Calculated properties

[PBE] L10 IrNb: atomic volume = 16.0 Å3/atom; vs observed: volume 15.67 Å³/atom (diffraction)
[TPSS] MnPt3 [Pm-3m], on the lattice of MnNi3: magnetic moment = 0.96 μ_B/atom; vs observed: unstrained MnPt3 (Cu3Au type, Pm-3m): saturation moment per atom 1.01 μB (0 K, ordered state)
[BLYP] MoWS₆ [P4/mmm, no. 123] (remark: doubtful: it includes the strain energy of another functional's geometry): formation enthalpy = -0.13 eV atom⁻¹
[PBEsol] CsCl-type FeTi (remark: without LO-TO splitting): maximum zone-center phonon frequency (no LO-TO splitting) = 251 cm^-1
[r2SCAN] BiInO2S [I4mm]: electron effective mass m* = 0.68 m_e
[PBE] VTaCN [P3m1, no. 156], +4.5% biaxial strain in the (10-10) plane, other dimensions held: electronic density of states near the Fermi level (within about 0.2 eV) = 0.790 states/eV per atom, mean magnitude of the group velocity on the Fermi surface = 2.471 10⁵ m/s, ΔE vs. the undeformed cell = 91.03 meV per atom, average in-plane normal stress (+ tensile, − compressive) = 28.11 GPa
[rev-vdW-DF2] Ga₃InSe₃S [P3m1, no. 156], +2% biaxial strain in the (0001) plane: theoretical E_g^dir = 0.214 eV
[WC] half-Heusler BiFeNb [F4̄3m, no. 216]: hole eff. mass (directional harmonic avg.) = 0.943 m_e
[PBE] Mn₂BaAs₄ [Fddd, no. 70]: maximum atom-resolved spin moment = 1.620 μB
[PBE+D3(BJ)] GaInPSb [Pmm2, no. 25], +2% biaxial strain in the (001) plane: ΔE vs. the undeformed cell = 5.059 meV per atom, average in-plane normal stress (+ tensile, − compressive) = 1.567 GPa
[r2SCAN] W₃Ta₂Ge₂Si₈ [Fmm2, no. 42], +1% biaxial strain in the (001) plane: atomic volume = 14.4 Å3/atom
[LDA] Ag₂Li [P2/m, no. 10]: formation enthalpy = -0.16 eV atom⁻¹